With LDA, we obtain for Zn4NiAu (space group P4/mmm) an electronic density of states near the Fermi level (within about 0.2 eV) of 0.296 states/eV per atom.
Measurements on In0.5Ga0.5N (alloy, wurtzite, P63mc) find a band gap of 1.75 eV (film, 295 K, optical absorption). Calculations on trigonal InGaN2 (space group P3m1) (-3% [0001] uniaxial strain, lateral dimensions fixed) with evGW@r²SCAN yield a computed VBM–CBM gap of 1.70 eV.
Calculations on monoclinic PbSnS3 (space group C2/m) with vdW-DF-cx yield a ΔEf of -0.58 eV/atom.
With PBEsol, we obtain for trigonal Be3Hg2ZnS6 (space group P3m1) a cell volume per atom of 18.3 Å3/atom.
Calculations on WRuIrRh (space group Pmmm) with PBEsol yield a cell volume per atom of 14.0 Å3/atom.
Calculations on tetragonal CaZnAl6 (space group P4/mmm) with r2SCAN yield an e-ph resistivity at room temperature (I ∥ ab) of 23.93 uOhm cm, a phonon-limited resistivity along the c axis at room temperature of 37.63 uOhm cm, an e-ph coupling constant of 0.416 and an electron mean free path at room temperature of 8.774 nm.
With PBEsol, we obtain for Ga2AlB3N2P4 (space group Cm) (remark: without LO-TO splitting) a highest optical phonon frequency at Γ of 919 cm⁻¹.
Calculations on rhombohedral CuIn2 (space group R-3m) with HSE06 yield an electronic density of states near the Fermi level (within about 0.2 eV) of 0.343 states/eV per atom and an avg. Fermi velocity vF of 12.56 10⁵ m/s.
Calculations on trigonal La3LuO6 (space group P3m1) (+3.6% strain applied along the [0001] axis) with HSE06 yield a computed VBM–CBM gap of 5.32 eV.
Calculations on trigonal GeHf2C3 (space group P3m1) with PBEsol yield a bulk elastic modulus of 159 GPa.
With r2SCAN, we obtain for cubic NbMn4Mg (space group F-43m) a density ρ of 5.539 g/cm3, an avg. NN distance rNN of 2.736 Å, a lattice parameter a of 7.393 Å and an average distance from the Mg site to its 16 nearest neighbors of 3.103 Å.
With r2SCAN, we obtain for wurtz-kesterite Cu2ZnSiS4 (+2.4% biaxial strain parallel to (100), zero out-of-plane strain) an elastic strain energy of 11.79 meV atom⁻¹ and an average of the two in-plane principal stresses (tension taken as positive) of 4.156 GPa.
Calculations on Ti3Mo3Si4 (space group Amm2) with PET-OMAD-S (machine-learned potential) yield a cell volume per atom of 14.3 Å3/atom.
With LDA, we obtain for tetragonal TiIr2In (space group P4/mmm) a cell volume per atom of 15.3 Å3/atom.
With PET-OMat-S (machine-learned potential), we obtain for monoclinic TiNiSi4 (space group C2/m) a cell volume per atom of 14.8 Å3/atom.
With LAK, we obtain for WC-type ZrTe (+0.75% strain applied along the [11-20] axis) an electronic density of states near the Fermi level (within about 0.2 eV) of 0.146 states/eV per atom, an elastic strain energy of 0.332 meV atom⁻¹ and an axial stress under uniaxial loading (tensile positive) of 0.631 GPa.
With WC, we obtain for triclinic Ag2AlGaS3Te (space group P1) a cell volume per atom of 22.9 Å3/atom.
Experimentally, PbO (P4/nmm) has a volume of 19.83 Å³/atom (295 K, diffraction). Calculations on alpha-PbO with rVV10 yield a cell volume per atom of 20.8 Å3/atom.
With MS1, we obtain for Ti3ZnN (space group Pm-3m) a cell volume per atom of 13.8 Å3/atom.
With r²SCAN+rVV10+SOC, we obtain for tetragonal In4GeSb2S (space group I-42m) a ΔEf of -0.24 eV/atom.
With PBEsol, we obtain for monoclinic Sc2CuAl3 (space group Cm) an intrinsic resistivity at 300 K of 33.8 uOhm cm.
Calculations on triclinic AgTlSnClF5 (space group P1) with LDA (remark: doubtful: it includes the strain energy of another functional's geometry) yield a ΔEf of -1.94 eV/atom.
With PBEsol, we obtain for orthorhombic YMoN3 (space group Ama2) (+1.5% isotropic strain within the (010) plane) (remark: doubtful) a direction-averaged optical dielectric constant of 8.514 and a mean long-wavelength refractive index of 2.918.
With r2SCAN, we obtain for tetragonal BaClBr (space group P4/nmm) a cell volume per atom of 35.6 Å3/atom.